DFT results

EV93 gives tetragonal GaAsSe$_4$ in #112 a calculated smallest direct gap of 1.560 eV.

HSE06 hybrid DFT predicts that tetragonal Ti$_2$PdAl$_8$ in #123 has a calculated band gap of 0.00 eV.

DFT-LDA predicts that trigonal Sn$_2$TiS$_3$Se$_3$ in #156 has a lowest optical phonon at the zone centre (negative if imaginary) of 22.61 cm⁻¹.

PET-OMat-S (machine-learned potential) gives tetragonal LuSc$_4$ in #139 an elastic Debye temperature of 243.7 K.

DFT (PBEsol) gives anatase HfO$_2$ in #141 (at 3 GPa) (remark: without LO-TO splitting) a highest zone-center phonon of 675 cm⁻¹. When HfO2 (P21/c) at ambient pressure is measured, the highest zone-centre phonon is 773 cm⁻¹ (Raman scattering).

SCAN predicts that LaY2ZrO in P4/mmm has a volume of 23.5 Å³ per atom.

SevenNet-0 (machine-learned potential) predicts that tetragonal LaScS$_2$ in #123 has a highest zone-centre vibration of the computed cell of 282.7 cm⁻¹ and an energy of mixing from ScS and LaS in the Fm-3m structure of 120.3 meV/atom.

MACE-MPA-0 (machine-learned potential) gives cubic MgNbAl$_4$ in #216 (remark: without LO-TO splitting) a highest zone-center phonon of 370 cm⁻¹.